Simulation summary

We ran PET-OMat-S+D3(BJ) (machine-learned potential) on Ag1 Cu1 Mg1 S4 Ti1 (I-4, #82) and found that its elastic tensor component C44 is 17.54 GPa, its highest zone-center phonon frequency of the computed cell is 415.8 cm-1, its MgAg2TiS4–MgCu2TiS4 mixing energy (I-4 endmembers as reference) is 0.290 meV/atom, its Hill-averaged Poisson ratio is 0.411, its longitudinal sound velocity v_l (polycrystalline) is 4.912 km s⁻¹ and its transverse wave speed c_T in a polycrystalline solid is 1.909 km s⁻¹. We ran MACE-MPA-0 (machine-learned potential) on Al5 Ni4 Ru1 (P4/mmm, #123) and found that its elastic tensor component C44 is 108.9 GPa, its Hill-averaged Poisson ratio is 0.294, its longitudinal sound velocity v_l (polycrystalline) is 6.698 km s⁻¹, its transverse wave speed c_T in a polycrystalline solid is 3.617 km s⁻¹ and its θ_D^el is 519.4 K. When Cd5 S1 Se4 (I-4m2, #119) is calculated with PET-MAD-S 1.6 (machine-learned potential), the elastic tensor component C44 is 22.27 GPa, the Hill-averaged Poisson ratio is 0.362, the longitudinal sound velocity v_l (polycrystalline) is 3.630 km s⁻¹, the transverse wave speed c_T in a polycrystalline solid is 1.689 km s⁻¹ and the θ_D^el is 186.3 K. We ran SevenNet-l3i5 (machine-learned potential) on Pd6 Ti1 Zr1 (P63/mmc, #194) and found that its elastic tensor component C44 is 36.28 GPa, its highest zone-center phonon frequency of the computed cell is 225.1 cm-1, its TiPd3–ZrPd3 mixing energy (P63/mmc endmembers as reference) is 11.45 meV/atom, its Hill-averaged Poisson ratio is 0.367, its longitudinal sound velocity v_l (polycrystalline) is 4.807 km s⁻¹ and its transverse wave speed c_T in a polycrystalline solid is 2.203 km s⁻¹. We ran PET-OMat-S (machine-learned potential) on Co1 Cr1 Rh2 (I4/mmm, #139) and found that its elastic tensor component C44 is 155.4 GPa, its Hill-averaged Poisson ratio is 0.118, its longitudinal sound velocity v_l (polycrystalline) is 5.301 km s⁻¹, its transverse wave speed c_T in a polycrystalline solid is 3.489 km s⁻¹ and its θ_D^el is 485.4 K. Experimentally, Ti1 V1 (alloy, Im-3m) has a Debye temperature of 262 K (calorimetric, low-temperature specific heat). When Ti1 V1 (P4/nmm, #129) is calculated with MACE-MPA-0 (machine-learned potential), the elastic tensor component C44 is 6.33 GPa, the Hill-averaged Poisson ratio is 0.425, the longitudinal sound velocity v_l (polycrystalline) is 4.854 km s⁻¹, the transverse wave speed c_T in a polycrystalline solid is 1.754 km s⁻¹ and the θ_D^el is 239.4 K. When Hf2 S6 Sn1 (P-31m, #162) is calculated with PET-OMat-S+D3(BJ) (machine-learned potential), the elastic tensor component C44 is 13.29 GPa and the Hill-averaged Poisson ratio is 0.247. When Co1 Ge1 Mg1 Ru1 (F-43m, #216) is calculated with PBEsol, the elastic tensor component C44 is 89.36 GPa, the Hill-averaged Poisson ratio is 0.295, the longitudinal sound velocity v_l (polycrystalline) is 5.978 km s⁻¹, the transverse wave speed c_T in a polycrystalline solid is 3.224 km s⁻¹ and the θ_D^el is 457.7 K. We ran PET-OMat-S (machine-learned potential) on Sc3Pt4In (R-3m) and found that its elastic tensor component C44 is 27.19 GPa, its Hill-averaged Poisson ratio is 0.379, its longitudinal sound velocity v_l (polycrystalline) is 3.872 km s⁻¹, its transverse wave speed c_T in a polycrystalline solid is 1.710 km s⁻¹ and its θ_D^el is 219.1 K. When Ge3 Ni1 Pt4 Sr2 (P-4m2, #115) is calculated with MACE-MPA-0 (machine-learned potential), the elastic tensor component C44 is 23.88 GPa and the Hill-averaged Poisson ratio is 0.419. When α-AgGaO2 is calculated with PBEsol, the elastic tensor component C44 is 16.52 GPa and the Hill-averaged Poisson ratio is 0.356. When Ca5 Ir3 O6 S6 (P-62m, #189) is calculated with SevenNet-l3i5 (machine-learned potential), the elastic tensor component C44 is 38.26 GPa, the highest zone-center phonon frequency of the computed cell is 427.6 cm-1, the Ca5Ir3O12–Ca5Ir3S12 mixing energy (P-62m endmembers as reference) is 274.4 meV/atom and the Hill-averaged Poisson ratio is 0.366. When Co1 Fe1 Pd2 (I4/mmm, #139) is calculated with EAM (force field), the elastic tensor component C44 is 92.11 GPa, the Hill-averaged Poisson ratio is 0.359, the longitudinal sound velocity v_l (polycrystalline) is 5.068 km s⁻¹, the transverse wave speed c_T in a polycrystalline solid is 2.379 km s⁻¹ and the θ_D^el is 336.9 K. We ran HSE06 on Ag3 As2 Cs3 (R-3m, #166) and found that its elastic tensor component C44 is 8.25 GPa, its Hill-averaged Poisson ratio is 0.331, its longitudinal sound velocity v_l (polycrystalline) is 2.288 km s⁻¹, its transverse wave speed c_T in a polycrystalline solid is 1.151 km s⁻¹ and its θ_D^el is 118.6 K. We ran PET-OMat-S (machine-learned potential) on Nb2 Rh1 V3 (P63/mmc, #194) and found that its elastic tensor component C44 is 60.12 GPa and its Hill-averaged Poisson ratio is 0.345. We ran SevenNet-0 (machine-learned potential) on Al2 In1 P2 Sb1 (P3m1, #156) and found that its elastic tensor component C44 is 18.83 GPa, its Hill-averaged Poisson ratio is 0.343, its estimated Vickers hardness (empirical correlation) is 3.219 GPa, its longitudinal sound velocity v_l (polycrystalline) is 4.775 km s⁻¹, its transverse wave speed c_T in a polycrystalline solid is 2.337 km s⁻¹ and its θ_D^el is 267.3 K. When Ag1 Cs2 F5 (P4/mmm, #123) is calculated with SevenNet-l3i5 (machine-learned potential) (remark: doubtful: it relaxed to a cell whose proportions differ from the given one's by over 8%), the elastic tensor component C44 is 6.00 GPa and the Hill-averaged Poisson ratio is 0.317. When Cd1 Se1 Te4 Zn4 (R3m, #160) is calculated with PET-OMat-S+D3(BJ) (machine-learned potential), the elastic tensor component C44 is 14.99 GPa, the Hill-averaged Poisson ratio is 0.331, the longitudinal sound velocity v_l (polycrystalline) is 3.543 km s⁻¹, the transverse wave speed c_T in a polycrystalline solid is 1.780 km s⁻¹ and the θ_D^el is 195.1 K. We ran MACE-MPA-0 (machine-learned potential) on Ga3 Pt2 Sc3 (P-62m, #189) and found that its elastic tensor component C44 is 59.44 GPa, its Hill-averaged Poisson ratio is 0.312, its longitudinal sound velocity v_l (polycrystalline) is 4.096 km s⁻¹, its transverse wave speed c_T in a polycrystalline solid is 2.141 km s⁻¹ and its θ_D^el is 269.2 K. When Fe1 Ru2 V5 (I4/mmm, #139) is calculated with SevenNet-0 (machine-learned potential), the elastic tensor component C44 is 56.46 GPa, the Hill-averaged Poisson ratio is 0.386, the longitudinal sound velocity v_l (polycrystalline) is 5.703 km s⁻¹, the transverse wave speed c_T in a polycrystalline solid is 2.458 km s⁻¹ and the θ_D^el is 349.5 K. When Cu3 Fe1 Zr4 (P4/mmm, #123) is calculated with EAM (force field), the elastic tensor component C44 is 73.62 GPa, the Hill-averaged Poisson ratio is 0.333, the longitudinal sound velocity v_l (polycrystalline) is 4.734 km s⁻¹, the transverse wave speed c_T in a polycrystalline solid is 2.368 km s⁻¹ and the θ_D^el is 313.4 K. We ran PET-OMat-S (machine-learned potential) on As1 Ni2 P1 Pd1 Rh1 (P4mm, #99) and found that its elastic tensor component C44 is 33.87 GPa, its Rh2Ni2AsP–Pd2Ni2AsP mixing energy (P4mm endmembers as reference) is 1.893 meV/atom and its Hill-averaged Poisson ratio is 0.397. We ran MACE-MPA-0 (machine-learned potential) on Al2 As1 B3 P4 (R3m, #160) and found that its elastic tensor component C44 is 41.78 GPa, its Hill-averaged Poisson ratio is 0.291, its estimated Vickers hardness (empirical correlation) is 7.463 GPa, its longitudinal sound velocity v_l (polycrystalline) is 7.386 km s⁻¹, its transverse wave speed c_T in a polycrystalline solid is 4.011 km s⁻¹ and its θ_D^el is 535.3 K. When CsSrSbBr6 (P312) is calculated with PET-MAD-S 1.6 (machine-learned potential), the elastic tensor component C44 is 5.40 GPa, the Hill-averaged Poisson ratio is 0.369, the longitudinal sound velocity v_l (polycrystalline) is 2.139 km s⁻¹, the transverse wave speed c_T in a polycrystalline solid is 0.974 km s⁻¹ and the θ_D^el is 92.05 K. When Pd4Pt4Sn (I4/mmm) is calculated with SevenNet-l3i5 (machine-learned potential), the elastic tensor component C44 is 59.36 GPa, the highest zone-center phonon frequency of the computed cell is 161.2 cm-1, the Pd8Sn–Pt8Sn mixing energy (I4/mmm endmembers as reference) is -18.38 meV/atom, the Hill-averaged Poisson ratio is 0.390, the longitudinal sound velocity v_l (polycrystalline) is 4.010 km s⁻¹ and the transverse wave speed c_T in a polycrystalline solid is 1.706 km s⁻¹. We ran SevenNet-l3i5 (machine-learned potential) on Sc3CuCd3Si2 (P-62m) and found that its elastic tensor component C44 is 42.10 GPa, its highest zone-center phonon frequency of the computed cell is 275.3 cm-1, its Hill-averaged Poisson ratio is 0.348, its longitudinal sound velocity v_l (polycrystalline) is 4.862 km s⁻¹, its transverse wave speed c_T in a polycrystalline solid is 2.347 km s⁻¹ and its θ_D^el is 294.0 K. We ran MACE-MPA-0 (machine-learned potential) on Ca1 Ni4 Sn6 (I-42m, #121) and found that its elastic tensor component C44 is 33.25 GPa, its Hill-averaged Poisson ratio is 0.316, its longitudinal sound velocity v_l (polycrystalline) is 4.086 km s⁻¹, its transverse wave speed c_T in a polycrystalline solid is 2.120 km s⁻¹ and its θ_D^el is 260.4 K. We ran PET-OMat-S (machine-learned potential) on Bi1 In1 Ni3 (P-6m2, #187) and found that its elastic tensor component C44 is 38.46 GPa, its Hill-averaged Poisson ratio is 0.349, its longitudinal sound velocity v_l (polycrystalline) is 4.026 km s⁻¹, its transverse wave speed c_T in a polycrystalline solid is 1.937 km s⁻¹ and its θ_D^el is 253.6 K. We ran PBEsol on Fe1 Ga1 Mn1 Mo1 (F-43m, #216) and found that its elastic tensor component C44 is 126.1 GPa, its Hill-averaged Poisson ratio is 0.304, its longitudinal sound velocity v_l (polycrystalline) is 6.601 km s⁻¹, its transverse wave speed c_T in a polycrystalline solid is 3.502 km s⁻¹ and its θ_D^el is 506.9 K. We ran MACE-MPA-0 (machine-learned potential) on Ge2 Rh3 Zr1 (P63/mmc, #194) and found that its elastic tensor component C44 is 67.38 GPa, its Hill-averaged Poisson ratio is 0.356, its longitudinal sound velocity v_l (polycrystalline) is 5.442 km s⁻¹, its transverse wave speed c_T in a polycrystalline solid is 2.576 km s⁻¹ and its θ_D^el is 347.1 K. We ran PBEsol on F3 In1 Tl1 (I4/mmm, #139) and found that its elastic tensor component C44 is -4.17 GPa. We ran PBEsol on Cu2P (Fm-3m) and found that its elastic tensor component C44 is 59.18 GPa, its Hill-averaged Poisson ratio is 0.336, its longitudinal sound velocity v_l (polycrystalline) is 5.590 km s⁻¹, its transverse wave speed c_T in a polycrystalline solid is 2.776 km s⁻¹ and its θ_D^el is 390.8 K.